Calculated properties

| Formula | Space group | Case | Method | Volume [Å³ per atom] | experiment |
|---|---|---|---|---|---|
| cubic perovskite barium stannate | - | - | rigid-ion Morse (force field) | 14 | volume 13.87 Å³/atom (diffraction) |
| BaGaCuS3 | Cmcm, orthorhombic | - | DFT (PBEsol) | 20 | - |
| Mg3Hg2Se5 | I-4m2 | +0.75% biaxial strain in the (001) plane | DFT (r2SCAN) | 28 | - |
| LiAcFeH6 | P3m1, trigonal | - | SevenNet-0 (machine-learned potential) | 10 | - |
| Cd3CaO4 | Cmmm, orthorhombic | - | DFT (r2SCAN) | 13 | - |
| Ba2CdBi2 | Cmc21, orthorhombic | - | DFT (PBEsol) | 38 | - |
| Co5CuTi6 | Cmmm, orthorhombic | (100) biaxial strain, ε = -1% | DFT (PBEsol) | 13 | - |
| Rh5Fe | P4/mmm, tetragonal | - | DFT (PBEsol) | 13 | - |
| MgPt2 | Fd-3m | - | HSE12s | 17 | - |
| WAlO4 | Cm | - | PET-MAD-S 1.6 (machine-learned potential) | 10 | WAlO4 (C2/m): volume 9.78 Å³/atom (diffraction) |
| SnP4S7 | P-3m1 | - | r2SCAN+rVV10 | 18 | - |
| RbLiHfF6 | P312, trigonal | - | r2SCANh | 17 | - |
| CoPtNi4 | Pm, monoclinic | - | DFT (r2SCAN) | 12 | - |
| W2CoAl3 | R-3m, rhombohedral | (0001) biaxial strain, ε = +3% | DFT (PBEsol) | 14 | - |
| 15R-zinc sulfide | - | +0.75% axial strain in the [0001] direction | DFT (PBEsol) | 19 | unstrained ZnS (15-layer polytype, R3m): volume 19.85 Å³/atom (diffraction) |
| MgBeZn4S6 | Cm, monoclinic | +2% axial strain in the [100] direction | hybrid DFT (HSE06) | 19 | - |